SnSiO4 in #113 (under biaxial strain of +1.5% in the (001) plane, other dimensions fixed) was studied in DFT-r2SCAN, where its calculated band gap equals 2.16 eV.
HfSiCSn in P3m1 was studied in MACE-MPA-0 (machine-learned potential), where its volume equals 18.3 Å³ per atom.
Within PBE+U, Gd2CoGe2 in #12 is found to have a lattice constant a of 10.75 Å, a lattice constant b of 4.237 Å, a lattice constant c of 10.32 Å and a β of the conventional cell of 119.2 °.
Within PET-OMat-S (machine-learned potential), Mn6OsPtN2 in #123 is found to have a shear modulus (Hill average) of 78.23 GPa, a Young's modulus (Hill average) of 195.6 GPa, an elastic constant C11 of 219.9 GPa, an elastic constant C12 of 41.88 GPa, an elastic constant C13 of 91.28 GPa and an elastic constant C33 of 334.2 GPa.
Within DFT-PBE, Sr2SnTiO6 in P4/mmm (remark: doubtful) is found to have a mean electron effective mass of 0.68 electron masses.
Within DFT-r2SCAN, Pt2Ru2GeSi3 in #6 (biaxial ε_∥ = +1.5%, (001) plane) is found to have a volume of 14.7 Å³ per atom.
As measured, unstrained LiNbO3 (R-3) has a highest zone-centre phonon of 738 cm⁻¹ (powder, Raman scattering). ferroelectric LiNbO3 in R3c (+1.6% uniaxial strain along [11-20]) was studied in DFT-PBE (remark: without LO-TO splitting), where its highest zone-center phonon frequency equals 856 cm⁻¹.
A nanosheet of molybdenum disulphide was studied in DFT-PBEsol, where its ionization potential equals 5.97 eV.
In2SeS in R3m (+1.5% uniaxial strain along [0001], other dimensions held) was studied in PET-OMat-S+D3(BJ) (machine-learned potential), where its lowest optical phonon at the zone centre (negative if imaginary) equals 48.22 cm⁻¹.
Within DFT-PBEsol, SnGeS2 in #123 is found to have a density of 4.935 g/cm³, a mean distance to the nearest neighbour of 2.778 Å, a lattice constant a of 3.933 Å, a lattice constant c of 5.556 Å and a mean distance from the S site to its 6 nearest neighbours of 2.780 Å.
CoPtNi2 in #12 was studied in PET-OMat-S (machine-learned potential) (remark: without LO-TO splitting), where its highest zone-center phonon frequency equals 256 cm⁻¹.
MgCdZnO3 in #164 (P-3m1 chemical order, 0% hetero-pairs) was studied in SevenNet-l3i5 (machine-learned potential), where its volume equals 11.1 Å³ per atom.
Ce2CdSnO6 in #146 was studied in DFT-PBEsol, where its volume equals 14.9 Å³ per atom.
Hg2ZnS2Se in #156 (under uniaxial strain of -3% in the [1-100] direction, other dimensions fixed) was studied in DFT-PBE, where its energy relative to the unstrained cell equals 5.432 meV/atom and its uniaxial stress, positive in tension equals -2.301 GPa.
WMoSSe3 in #8 was studied in LDA (VWN), where its calculated smallest direct gap equals 1.244 eV.
Within PBE+D3, Ga4AlAs5 in #82 is found to have a volume of 23.6 Å³ per atom.
Within MACE-MPA-0 (machine-learned potential), In2AlAs2Sb in #156 is found to have a volume of 29.3 Å³ per atom.
InGaSe2 in #23 was studied in DFT-r2SCAN (remark: doubtful: the gap is so narrow that the bands may be inverted), where its mean electron effective mass equals 0.42 electron masses.
Within mBJ, Na6PBi in #166 (under biaxial strain of +3.6% in the (0001) plane, other dimensions fixed) is found to have a calculated band gap of 1.05 eV.
In2GaTlSb4 in #6 was studied in PET-OMat-S (machine-learned potential), where its lowest optical phonon at the zone centre (negative if imaginary) equals 25.38 cm⁻¹.
TiPdSi2 in #123 (lattice parameters set to TiNiSi2 values) was studied in DFT-PBE, where its density of states within about 0.2 eV of the Fermi level equals 0.452 states/eV per atom and its mean Fermi velocity equals 4.522 10⁵ m/s.
Mg2CdZnO4 in #99 was studied in SevenNet-l3i5 (machine-learned potential), where its shear modulus (Hill average) equals 46.76 GPa, its Young's modulus (Hill average) equals 125.2 GPa, its elastic constant C11 equals 256.3 GPa, its elastic constant C12 equals 90.37 GPa, its elastic constant C13 equals 116.5 GPa and its elastic constant C33 equals 116.5 GPa.
Within DFT-PBE, W3MoS8 in #187 (biaxial ε_∥ = +2.4%, (0001) plane) is found to have a mean electron effective mass of 0.62 electron masses.
Within DFT-PBEsol, RbLiIBr in #160 is found to have a formation energy of -1.58 eV per atom.